K4HI3 [P4/mmm] was studied in PBE+D3(BJ) (remark: doubtful), where its orientationally averaged effective hole mass (harmonic average) equals 9.243 mₑ.

Within PET-OMAD-S (machine-learned potential), W2MoSi6 [C222] (+1.2% equibiaxial strain in (100)) is found to have a total energy per atom referenced to zero strain of 5.573 meV per atom and a mean in-plane normal stress in the tension-positive convention of 5.330 GPa.

Within PBE, Ti4AlN3 [P63/mmc] is found to have a V/N of 11.4 Å^3/atom. When Ti4AlN3 (P63/mmc) is measured, the volume is 11.33 Å³/atom (diffraction).

Within GFN1-xTB (tight binding), Si3Ge2Sn [Imm2] (-1.2% equibiaxial strain in (001)) is found to have a V/N of 24.0 Å^3/atom.

PdCu3InBi [P-6m2] (external pressure of 8 GPa) was studied in LDA (remark: doubtful), where its mean density of states in a window of roughly ±0.2 eV centred on E_F equals 0.312 states/eV per atom.

Within PBE, HfTi2O6 [C2] is found to have a calculated band-gap energy of 3.70 eV.

Nb2WMo3 [Cmm2] was studied in SevenNet-l3i5 (machine-learned potential), where its V/N equals 16.6 Å^3/atom.

Within r2SCAN, La2TiFeO6 [P4/mmm] is found to have a calculated band-gap energy of 0.00 eV.

Within PET-OMat-S (machine-learned potential), γ-Ge3N4 [Fd-3m] (+2% biaxial strain in the (111) plane) is found to have a V/N of 10.6 Å^3/atom.

GePb4C5 [R3m] was studied in r2SCAN+rVV10 (remark: doubtful: it includes the strain energy of another functional's geometry), where its ΔE_f equals 1.29 eV per atom.

Within rev-vdW-DF2, a nanosheet of GeSc2Te4 (both in-plane lattice constants changed by +1.2%) is found to have a total energy per atom referenced to zero strain of 1.585 meV per atom and an average in-plane stress σ_2D (+ tensile, − compressive) of 1.323 N/m.

CsLiClBr [R3m] was studied in HSE06@PBE, where its calculated band-gap energy equals 5.33 eV.

Within rev-vdW-DF2, TaNbC2 [P-6m2] ([11-20], [1-100] shear strain component = +3%) is found to have a calculated band-gap energy of 0.00 eV.

Within PBE, LaIr2 [Fd-3m] (remark: doubtful) is found to have a mean density of states in a window of roughly ±0.2 eV centred on E_F of 0.553 states/eV per atom.

CrFeCo4Ge2 [R-3m] was studied in PET-OMat-S (machine-learned potential), where its lowest optical phonon frequency at Γ (imaginary shown as negative) equals 127.7 cm⁻¹.

Within CHGNet 0.3.0 (machine-learned potential), Ti9Nb [P-6m2] (external pressure of 10 GPa) is found to have a V/N of 15.9 Å^3/atom.

Within PBE, Cs2Rb2Cl3Br [P4mm] is found to have a static dielectric constant ε_0 of 10.7.

wurtzite H4NF was studied in PBEsol, where its V/N equals 9.8 Å^3/atom. In experiments on it, the volume is 10.17 Å³/atom (diffraction).

Sc6AlInN8 [P2/m] was studied in PET-OMAD-S (machine-learned potential), where its V/N equals 11.0 Å^3/atom.

Ba2ZrTiO6 [Fm-3m] (+1% strain applied along the [001] axis) was studied in HSE06, where its calculated band-gap energy equals 3.82 eV. Measurements on unstrained Ba2ZrTiO6 (alloy, Pm-3m) find a band gap of 3.3 eV (diffuse reflectance).

HfZr3N4 [Cmmm] (+1.6% biaxial strain in the (010) plane) was studied in PBE, where its V/N equals 12.3 Å^3/atom.

Within PBE, La2FeAlO6 [P4/mmm] (external pressure of 20 GPa) is found to have a lattice constant a of 3.718 Å, a unit-cell parameter c of 7.479 Å, a theoretical density of 7.335 g/cc, an average nearest-neighbor distance of 2.008 Å, a shortest La–neighbor distance in the first coordination shell of 2.629 Å and a longest La–neighbour distance in the first coordination sphere of 2.641 Å.

MgIn2O4 [Imma] was studied in PBEsol, where its V/N equals 12.6 Å^3/atom.

Within PBEsol, WSiC2 [R3m] (+2.25% strain applied along the [0001] axis) is found to have a lattice constant a of 3.075 Å, a unit-cell parameter c of 17.12 Å, a theoretical density of 8.382 g/cc, an average nearest-neighbor distance of 1.937 Å, a shortest W–neighbor distance in the first coordination shell of 2.030 Å and a longest W–neighbour distance in the first coordination sphere of 2.161 Å.